First-principles data

| Compound | Space group | Case | Method | Result | measured |
|---|---|---|---|---|---|
| TbTiSi | P4/nmm | - | r2SCAN | resistivity times mean free path along worst axis 729 ×10⁻¹⁶ Ω m²; spin polarisation of current 10 % | - |
| C14H14Cl2N4O4 | P21/c | - | r²SCAN with spin–orbit coupling | valence spin splitting 0.00 meV; valence spin splitting coefficient α 0.00 eV Å; conduction spin splitting 0.00 meV; conduction spin splitting coefficient α 0.00 eV Å | - |
| Ti2FeCo3 | P-3m1 | - | r2SCAN | mean interband ε2 from 800 to 2500 nm 23 | - |
| CuScSn2S5 | Cmc21 | - | r2SCAN | field gradient Vzz (Cu) -2.81 ×10²¹ V/m²; field gradient's asymmetry (Cu) 0.79; quadrupole coupling size (Cu) 14.9 MHz; highest NQR line (Cu) 8.21 MHz; field gradient Vzz (Sc) 1.07 ×10²¹ V/m²; field gradient's asymmetry (Sc) 0.48 | - |
| CsWBr6 | R3m | - | r²SCAN+U+rVV10 shifted to the HSE06 gap | direct absorption at 589 nm 16 per μm; efficiency of an ideal solar cell 0.5 μm thick by direct absorption 23.6 % | - |
| Na2Ni5O10 | P-1 | - | r²SCAN+U shifted to the HSE06 gap | refractive index at 589 nm (at 29° from b) 2.36; refractive index at 589 nm (at 20° from a) 4.17; refractive index at 589 nm (at 58° from c) 3.71 | - |
| TiTaW6 | P4/mmm | - | r2SCAN | states at the Fermi level per eV per atom of its element (Ti 3d) 0.64; states at the Fermi level per eV per atom of its element (Ta 5d) 0.37; states at the Fermi level per eV per atom of its element (W 5d) 0.40 | - |
| Cs2Sc2HfTe6 | C2/m | - | r²SCAN+rVV10 | volume 37.3 Å³ per atom | - |
| CsPb2HgBr8 | P-1 | - | r²SCAN+rVV10 | magnetisation 0.003 T; spin polarisation at Fermi level 1 % | - |
| GdCo2CmO6 | Pmc21 | - | r²SCAN+U | mean Bader basin volume (Gd) 13.5 Å³; mean Bader basin volume (Co) 7.2 Å³; mean Bader basin volume (Cm) 15.6 Å³; mean Bader basin volume (O) 10.7 Å³ | - |
| AgI3O8 | I-4 | - | r2SCAN | volume 16.4 Å³ per atom | volume 16.15 Å³/atom (293 K, diffraction) |
| Cs3HgSn4 | Pmmn | 119Sn Mössbauer parameters | r2SCAN | mean isomer shift against CaSnO3 or SnO2 2.37 mm/s | - |
| YbH2 | Pnma | - | r2SCAN | shear modulus 41.9 GPa; Young's modulus 102 GPa; Poisson ratio 0.22; density 8.84 g/cm³; hydrostatic bulk modulus 59.6 GPa; universal anisotropy index 0.04 | density 8.09 g/cm³ (orthorhombic), bulk modulus 40.2 GPa (powder, compression in methanol-ethanol) |
| HfNiSi | Pnma | - | HSE06 | theoretical band gap 0.00 eV | - |
| SrPdGeSi2 | I4mm | - | r2SCAN | interband ε2 (3 eV) 18; interband ε2 (5 eV) 6.9 | - |
| YPd4 | Imma | - | r2SCAN | formation energy -0.67 eV per atom | - |